DFT results

We ran PET-OMat-S (machine-learned potential) on LiIn2SbS2 (space group I-4m2, No. 119) and found that its volume per atom is 27 Å^3/atom.
When TiZr2Al (space group I4/mmm, No. 139) is calculated with TM, the density of electronic states g(E) within roughly 0.2 eV on either side of the Fermi level is 0.965 states/eV per atom and the Fermi velocity averaged over the Fermi surface is 2.863 10⁵ m/s.
We ran DFT-PBEsol on ZnPd2Cu (space group Fm-3m, No. 225) (+1.6% biaxial strain parallel to (110)) and found that its volume per atom is 14 Å^3/atom.
We ran DFT-PBEsol on VRuCoSi3 (space group R3m, No. 160) (+2% biaxial (0001) strain at constant perpendicular cell length) (remark: without LO-TO splitting) and found that its highest Γ-point phonon frequency is 333 cm-1.
We ran MACE-MPA-0 (machine-learned potential) on ordered Ba0.5Sr0.5Ir2Ge2 (space group Cmmm, No. 65) and found that its modulus of rigidity (Hill average) is 47.51 GPa, its isotropic Young's modulus in the Voigt–Reuss–Hill (VRH) scheme is 118.2 GPa, its Poisson's ratio from the Hill-averaged bulk and shear moduli is 0.244, its longitudinal wave speed cL in a polycrystal is 3.683 km s⁻¹, its polycrystalline transverse sound velocity is 2.142 km s⁻¹ and its elastic-constant Debye temperature TD is 258.1 K.
We ran DFT-PBEsol on Hf2ZrGa3Al6 (space group Fmmm, No. 69) (-0.8% biaxial strain parallel to (001)) (remark: without LO-TO splitting) and found that its highest Γ-point phonon frequency is 353 cm-1.
When BaZrSb2O8 (space group P-3m1) is calculated with SevenNet-l3i5 (machine-learned potential), the heat of formation is -2.0 eV per atom.
When Y2Sc6O (space group Fm-3m, No. 225) is calculated with DFT-HSE06, the density of electronic states g(E) within roughly 0.2 eV on either side of the Fermi level is 1.217 states/eV per atom.
We ran rVV10 on Ge2O3 (space group R-3, No. 148) and found that its C13 is 15.47 GPa, its C33 is 31.01 GPa, its C44 is 7.81 GPa and its Poisson's ratio from the Hill-averaged bulk and shear moduli is 0.272.
When TiPtS2Te2 (space group P3m1, No. 156) (keeping the SnPtS2Te2 lattice) is calculated with MVS, the density of electronic states g(E) within roughly 0.2 eV on either side of the Fermi level is 0.533 states/eV per atom.
We ran TM on HfNbV4 (space group F-43m, No. 216) and found that its volume per atom is 15 Å^3/atom.
When wurtzite AlN (space group P63mc) (-1.5% biaxial strain in the (11-20) plane) is calculated with HSE06+BSE, the BSE refractive index at 589 nm is 2.199. In the lab, unstrained AlN (wurtzite, P63mc) shows a refractive index of 2.2 (300 K).
When ilmenite-type nickel titanium oxide (uniaxial [0001] strain of -0.5%) is calculated with r2SCAN+rVV10 (remark: not the ground state), the volume per atom is 10 Å^3/atom. Experimentally, unstrained NiTiO3 (R-3) has a volume of 10.11 Å³/atom (diffraction).
We ran MACE-MPA-0 (machine-learned potential) on Ti2TaAlC2 (space group P3m1, No. 156) and found that its modulus of rigidity (Hill average) is 118.4 GPa, its isotropic Young's modulus in the Voigt–Reuss–Hill (VRH) scheme is 288.9 GPa, its C11 is 379.6 GPa, its C12 is 116.6 GPa, its C13 is 85.02 GPa and its C33 is 253.1 GPa.
When wolframite-type nickel molybdate (uniaxial [100] strain of +2.4%) is calculated with DFT-HSE06 (remark: not the ground state), the calculated bandgap is 3.2 eV. In the lab, unstrained NiMoO4 (P2/c) shows a band gap of 1.7 eV (polycrystal, 295 K, optical reflectance edge).
We ran DFT-r2SCAN on TaTi5C4Si2 (space group P3m1) and found that its 300 K lattice-scattering resistivity in the basal plane is 25.82 uOhm cm, its c-axis electron-phonon resistivity at 300 K is 44.46 uOhm cm, its EPC constant λ is 0.471 and its 300 K electron mean free path is 6.430 nm.
When Sr2AgAuO4 (space group C2/m) is calculated with DFT (LDA), the calculated bandgap is 0.9 eV.
When SnPb3SSe2Te (space group Pmm2, No. 25) is calculated with DFT-r2SCAN, the mean bond length at the Sn site for 6-fold coordination is 3.080 angstrom.
When NbAu3 (space group P63/mmc, No. 194) is calculated with r2SCAN+SOC, the density of electronic states g(E) within roughly 0.2 eV on either side of the Fermi level is 0.904 states/eV per atom.
When TiIrRhCu (space group Pmmm, No. 47) is calculated with SOGGA11, the heat of formation is -0.5 eV per atom.
When VFeSb (space group P63/mmc) is calculated with HISS (remark: doubtful), the spin polarization near EF is 23.93 % and the highest spin moment of any atom is 2.399 μ_B.
We ran HLE16 on BaYF5 (space group P4/mmm, No. 123) and found that its average ε∞ is 2.309, its polarization-averaged long-wavelength refractive index is 1.520 and its Δn (ne − no) is -0.037.
When LaLu3Te4F4 (space group Imm2, No. 44) is calculated with vdW-DF-cx, the volume per atom is 21 Å^3/atom.
We ran rVV10 on VMoS4 (space group Amm2, No. 38) and found that its heat of formation is -1.0 eV per atom.